Computed values

crystal; symmetry; case; method; remark; calculated band gap [eV]; measured
trigonal Zr₂HfSSe₅; #156; -; PBEsol; -; 0.23; -
orthorhombic In₂Ir₂B; #71; at 4.5 GPa; HSE06; -; 0.00; -
Rb3La3S3Te2Se; Cm; -; HISS; -; 2.90; -
Ba5In; P4/mmm; +2.4% biaxial strain in the (100) plane, other dimensions held; HSE12; -; 0.00; -
monoclinic GaBP₂; #8; -; r2SCAN; -; 0.79; -
orthorhombic In₃BP₃Sb; #38; -; r2SCAN; -; 0.56; -
monoclinic InSb₃P₂As₂; #8; on the lattice of InGa3P2As2; PBEsol+D3(BJ); -; 0.00; -
rocksalt SrO; #225; +0.8% biaxial strain in the (001) plane; DD-r2SCANH; -; 6.05; unstrained SrO (Fm-3m): band gap = 5.7 eV
cubic SnRuHf; #216; -; HISS+SOC; -; 0.00; -
tetragonal GaTlLi₂S₄; #82; -; HISS; -; 3.26; -
orthorhombic Al₂In₃P₄Sb; #44; +1.6% uniaxial strain along [100], other dimensions held; HSE06; -; 1.23; -
triclinic ZnMgSi₂Sb₃P; #1; -; N12; -; 0.77; -
GeSeH2; Cm; -; rVV10; doubtful: it relaxed to a cell whose proportions differ from the given one's by over 8%; 1.76; -
tetragonal ScBaLiP₂; #119; -; r2SCAN0; -; 2.24; -
W2InGaO8; Imm2; at 6 GPa; HSE12; -; 0.00; -
monoclinic Zn₃MgSSe₃; #8; -; r2SCAN; -; 2.24; -
Cd2Pb3S3Se2; Imm2; on the lattice of Cd2Hg3S3Se2; HSEsol; -; 0.71; -
rhombohedral InTiSeS; #160; on the lattice of ZrInSeS; HSE06; -; 0.00; -
orthorhombic SiC; #65; at 6 GPa; HSE06+D3(BJ); -; 0.00; SiC (4H, P63mc) at ambient pressure: band gap = 3.27 eV (indirect)
tetragonal ZnAuPt; #107; -; HSE06; -; 0.00; -
rhombohedral BiInLi₂Cl₆; #148; -; LDA; -; 2.76; -
monoclinic Ga₂Li₂Se₃Te; #5; -2% biaxial strain in the (010) plane; DD-r2SCANH+SOC; -; 3.34; -
orthorhombic Cs₅ClI₄; #71; on the lattice of Rb5ClI4; rev-vdW-DF2; -; 3.99; -
tetragonal Pd₂Ta₃; #139; on the lattice of V3Pd2; BEEF-vdW; -; 0.00; -
tetragonal Sn₂SrBaN₄; #82; +1% uniaxial strain along [110]; vdW-DF-cx; -; 1.17; -
rocksalt SnTe; #225; -; PBE0; doubtful: the run may have ended in a false, metastable or unconverged electronic or spin state; 0.56; band gap = 0.3 eV (rock-salt, 0 K, direct)
PdNiF6; R-3; +2.25% shear strain between [0001] and [11-20]; MN15-L; -; 1.30; -
cubic LaAl; #221; -; HSE03; -; 0.00; LaAl (Cmcm): band gap = 0 eV (a metal, no gap)
cubic Mo₄ZrNb; #216; -; PBEsol; -; 0.00; -
tetragonal Mg₅S₄Te; #119; -; LAK; -; 2.51; -
rhombohedral SnAl₂SrO₆; #148; -; PBEsol; -; 3.88; -
zircon-type VYO₄; -; -; DD-RSH-CAM; -; 5.96; optical gap = 3.78 eV (at an unstated temperature, by optical absorption, on a single crystal)